Simulation summary

zinc-blende GaAs (F-43m) (-1.2% biaxial strain in the (001) plane) was studied in HSE03, where its computed Eg^dir equals 1.303 eV. Measurements on unstrained GaAs (sphalerite, F-43m) find a band gap of 1.43 eV (at Γ). Within DFT-PBEsol, tetragonal Al1 B1 N2 (P-4m2, #115) (ε_biax = +3% in the (001) plane) is found to have a computed Eg^dir of 2.732 eV. tetragonal Ga2 In1 P1 Sb2 (I-4m2, #119) was studied in r²SCAN+D4, where its computed Eg^dir equals 0.226 eV. hexagonal Ba1 Li1 Sb1 (P6_3/mmc, #194) was studied in GW (G0W0@PBE), where its computed Eg^dir equals 1.340 eV. zinc blende cadmium selenide (F-43m, #216) (ε_biax = +1.6% in the (111) plane) was studied in PBE0@PBE, where its computed Eg^dir equals 1.931 eV. In the lab, unstrained CdSe (zincblende, F-43m) shows a band gap of 1.7 eV (300 K). Within hybrid DFT (HSE06), Nowotny–Juza lithium zinc phosphide (pressurized to 8 GPa) is found to have a computed Eg^dir of 3.193 eV. Within DFT-PBEsol, CuAu-ordered In0.5Ga0.5P (ε_biax = -1.5% in the (001) plane) is found to have a computed Eg^dir of 0.960 eV. Measurements on unstrained In0.5Ga0.5P (alloy, F-43m) find a band gap of 1.9 eV (295 K). trigonal ordered Ga0.5Al0.5As (P3m1, #156) (uniaxially strained by +3.6% along [0001]) was studied in PBE0, where its computed Eg^dir equals 2.030 eV. InAl2N3 (I-4m2) was studied in HSE06@PBE, where its computed Eg^dir equals 2.933 eV. Within DFT (LDA), tetragonal strontium gallium tantalate (I4/m, #87) is found to have a computed Eg^dir of 4.075 eV. trigonal Al1 Ba1 H1 Si1 (P3m1, #156) (uniaxially strained by -1.6% along [0001]) was studied in PBE0@PBE, where its computed Eg^dir equals 2.288 eV. Sn2GeSi (P-4m2) was studied in B3PW91, where its computed Eg^dir equals 1.003 eV. Within HSE06@PBE, vacancy-ordered double perovskite cesium hexachlorostannate (Fm-3m, #225) (pressurized to 6 GPa) is found to have a computed Eg^dir of 3.532 eV. Experimentally, Cs2SnCl6 (Fm-3m) at ambient pressure has an optical gap of 4.66 eV (diffuse reflectance). trigonal Mg1 S2 Te1 Zn2 (P3m1, #156) was studied in hybrid DFT (HSE06), where its computed Eg^dir equals 1.511 eV. cubic rubidium hexafluorosilicate (Fm-3m, #225) was studied in hybrid DFT (HSE06), where its computed Eg^dir equals 9.637 eV. Within hybrid DFT (HSE06), trigonal Al1 As1 N1 Y1 (P3m1, #156) is found to have a computed Eg^dir of 3.042 eV. alpha-boron suboxide was studied in PBEsol+D3(BJ), where its computed Eg^dir equals 1.849 eV. Na2HgO2 (I4/mmm) was studied in PBE0@PBE, where its computed Eg^dir equals 3.965 eV. cubic antiperovskite Ca3NSb (uniaxially strained by +0.8% along [001]) was studied in hybrid DFT (HSE06), where its computed Eg^dir equals 1.088 eV. NaI (Fm-3m) (at 0.5 GPa) was studied in DFT (r2SCAN), where its computed Eg^dir equals 4.613 eV. Experimentally, NaI (Fm-3m) at ambient pressure has a band gap of 5.86 eV. Within hybrid DFT (HSE06), hexagonal ordered Ge0.5Si0.5C (P-6m2, #187) (uniaxially strained by -3% along [1-100]) is found to have a computed Eg^dir of 2.265 eV. trigonal ordered In0.5Al0.5N (P3m1, #156) was studied in DFT (r2SCAN), where its computed Eg^dir equals 1.383 eV. In the lab, In0.5Al0.5N (alloy, wurtzite, P63mc) shows an optical gap of 2.56 eV (film, sputtered on sapphire, degenerate n-type 10^20-10^21 cm-3, Burstein-Moss shifted). Within DFT-PBEsol, cubic cadmium aluminate (Fd-3m, #227) (cell parameters taken from ZnAl2O4) is found to have a computed Eg^dir of 3.256 eV. Within GW (G0W0@PBE), trigonal ordered Sc0.5Al0.5N (P3m1, #156) (+2.4% biaxial strain in (0001), no Poisson relaxation) is found to have a computed Eg^dir of 3.985 eV. Within GW (G0W0@PBE), orthorhombic boron nitride (Fmm2, #42) is found to have a computed Eg^dir of 6.226 eV. Measurements on BN (hexagonal layered, P63/mmc) find a smallest direct gap of 6.36 eV (film, 300 K, photocurrent excitation spectroscopy). Within DFT (r2SCAN), tetragonal H4 Na2 Pt1 (I4/mmm, #139) is found to have a computed Eg^dir of 2.577 eV. zinc blende ZnS (uniaxially strained by +3% along [001]) was studied in HSE06@PBE, where its computed Eg^dir equals 3.300 eV. Experiment gives unstrained ZnS (β, F-43m) a band gap of 3.54 eV (300 K). Within GW (G0W0@PBE), antifluorite lithium sulfide (Fm-3m, #225) (+2.4% biaxial strain in (111), no Poisson relaxation) is found to have a computed Eg^dir of 5.759 eV. zinc blende aluminum phosphide (F-43m, #216) (ε_biax = +1.5% in the (001) plane) was studied in HSE06@PBE, where its computed Eg^dir equals 3.924 eV. Experiment gives unstrained AlP (F-43m) a smallest direct gap of 3.62 eV. chalcopyrite cadmium silicon arsenide was studied in DFT (LDA), where its computed Eg^dir equals 0.460 eV. Measurements on CdSiAs2 (I-42d) find a band gap of 1.55 eV (chalcopyrite, at Γ). smithsonite (zinc carbonate) (R-3c, #167) was studied in HSE06@PBE, where its computed Eg^dir equals 6.857 eV. anatase-type tin dioxide was studied in GW (G0W0@PBE), where its computed Eg^dir equals 3.571 eV. In the lab, SnO2 (rutile, P42/mnm) shows a band gap of 3.5 eV.